PBEsol predicts that Mg2Ir5SiB2 (P4/mbm) has a theoretical band gap of 0.00 eV.

r2SCAN predicts that C49 TiSi2 (Cmcm) has an energy of the cheapest swap of two unlike atoms of 3.93 eV.

r2SCAN with the RPA's correction predicts that a neutral C vacancy in Hf2TaC3 (C2/m) has an energy of a vacancy of C with the RPA's correction of 1.43 eV.

r2SCAN predicts that 3R-CuAlO$_{2}$ has a theoretical band gap of 2.25 eV.

r2SCAN+U+rVV10 predicts that CoAs$_{2}$O$_{6}$(10-11) (#162) has a surface energy of 1.26 J/m².

r2SCAN gives TeSeO$_{4}$ (#46) a volume of 15.7 Å³ per atom. When TeSeO4 (P1) is measured, the volume is 15.14 Å³/atom (diffraction).

RPBE gives Sc$_{5}$Ge$_{2}$Sb$_{2}$(100) (#64) an adsorption energy of O by RPBE of -2.319 eV.

the study of a defect (r2SCAN, against HSE06's band edges) predicts that a nickel interstitial (Ni$_{\mathrm{i}}$) in BiNbO$_{4}$ (#52) has a defect's formation energy in mid-gap, under the growth that favours it of -0.10 eV and an interstitial's formation energy in mid-gap, from its element of -0.10 eV.